Simulation summary

FeSi-type rhenium monosilicide | DFT-PBEsol (remark: without LO-TO splitting) | ω_max(Γ) 450 cm-1
B2 ScAg (space group Pm-3m) | DFT-r2SCAN (remark: without LO-TO splitting) | ω_max(Γ) 165 cm-1
B1 rubidium fluoride, under an applied pressure of 3 GPa | DFT-PBEsol (remark: without LO-TO splitting) | ω_max(Γ) 182 cm-1 [measured: RbF (Fm-3m) at ambient pressure: highest zone-centre phonon = 156 cm⁻¹ (far-infrared reflection)]
hexagonal BeS2Zn (space group P63mc) | DFT-PBEsol (remark: without LO-TO splitting) | ω_max(Γ) 619 cm-1
TaNbC2 (space group P-6m2) | PET-OMat-S (machine-learned potential) (remark: without LO-TO splitting) | ω_max(Γ) 651 cm-1
zincblende boron monophosphide (space group F-43m), under an applied pressure of 8 GPa | DFT-PBEsol (remark: without LO-TO splitting) | ω_max(Γ) 846 cm-1 [measured: BP (zinc blende, F-43m) at ambient pressure: highest zone-centre phonon = 794 cm⁻¹ (300 K, Raman scattering)]
hexagonal La2O2S (space group P-3m1), at 8 GPa | DFT-PBEsol (remark: without LO-TO splitting) | ω_max(Γ) 424 cm-1
L10 titanium monoaluminide, +3% (001) biaxial strain | PET-MAD-S 1.6 (machine-learned potential) (remark: without LO-TO splitting) | ω_max(Γ) 327 cm-1
tetragonal HgMgS2 (space group P-4m2) | DFT-PBEsol (remark: without LO-TO splitting) | ω_max(Γ) 346 cm-1
rocksalt scandium monoselenide (space group Fm-3m) | DFT-PBEsol (remark: without LO-TO splitting) | ω_max(Γ) 247 cm-1
rock-salt LiBr (space group Fm-3m), at 15 GPa | DFT-PBE (remark: without LO-TO splitting) | ω_max(Γ) 330 cm-1 [measured: LiBr (Fm-3m): highest zone-centre phonon = 171 cm⁻¹ (film, 295 K, far-infrared transmission minimum)]
AlB2-type MgB2 (space group P6/mmm), -2.4% biaxial strain in the (11-20) plane, other dimensions held | DFT-PBEsol (remark: without LO-TO splitting) | ω_max(Γ) 716 cm-1
delta′-NbN (space group P63/mmc), +1% biaxial strain in the (0001) plane | DFT-r2SCAN (remark: without LO-TO splitting) | ω_max(Γ) 654 cm-1
tetragonal C2SiTi (space group P-4m2) | DFT-PBEsol (remark: without LO-TO splitting) | ω_max(Γ) 810 cm-1
tetragonal rubidium azide (RbN3) (space group P4/mmm) | PET-MAD-S 1.6 (machine-learned potential) (remark: without LO-TO splitting) | ω_max(Γ) 2162 cm-1 [measured: RbN3 (I4/mcm): highest zone-centre phonon = 2008 cm⁻¹ (infrared)]
ZrTiHf2N4 (space group I-4m2) | PET-MAD-S 1.6 (machine-learned potential) (remark: without LO-TO splitting) | ω_max(Γ) 548 cm-1
L12 Cu3Pt, uniaxially strained by +2.4% along [001] | DFT-r2SCAN (remark: without LO-TO splitting) | ω_max(Γ) 233 cm-1
zincblende cadmium(II) telluride (space group F-43m) | DFT (LDA) (remark: without LO-TO splitting) | ω_max(Γ) 149 cm-1 [measured: highest zone-centre phonon = 141 cm⁻¹ (Raman scattering)]
Heusler Ga2IrLi | DFT (LDA) (remark: without LO-TO splitting) | ω_max(Γ) 386 cm-1
gray tin (elemental tin), +1% (001) biaxial strain | DFT-PBEsol (remark: without LO-TO splitting) | ω_max(Γ) 181 cm-1 [measured: Sn (diamond cubic (alpha-Sn), Fd-3m): highest zone-centre phonon = 198 cm⁻¹ (film, 300 K, Raman spectroscopy)]
tetragonal AgCuRuTi (space group I-4m2) | PET-MAD-S 1.6 (machine-learned potential) (remark: without LO-TO splitting) | ω_max(Γ) 236 cm-1
delta-hafnium(III) nitride, uniaxial ε_[001] = +3%, ε_⊥ = 0 | DFT-r2SCAN (remark: without LO-TO splitting) | ω_max(Γ) 490 cm-1
rocksalt calcium monoselenide, -1% (001) biaxial strain | DFT-PBEsol (remark: without LO-TO splitting) | ω_max(Γ) 195 cm-1 [measured: unstrained CaSe (Fm-3m): highest zone-centre phonon = 168 cm⁻¹ (single crystal, infrared reflection)]
tetragonal CVW (space group I-4m2) | DFT-PBEsol (remark: without LO-TO splitting) | ω_max(Γ) 850 cm-1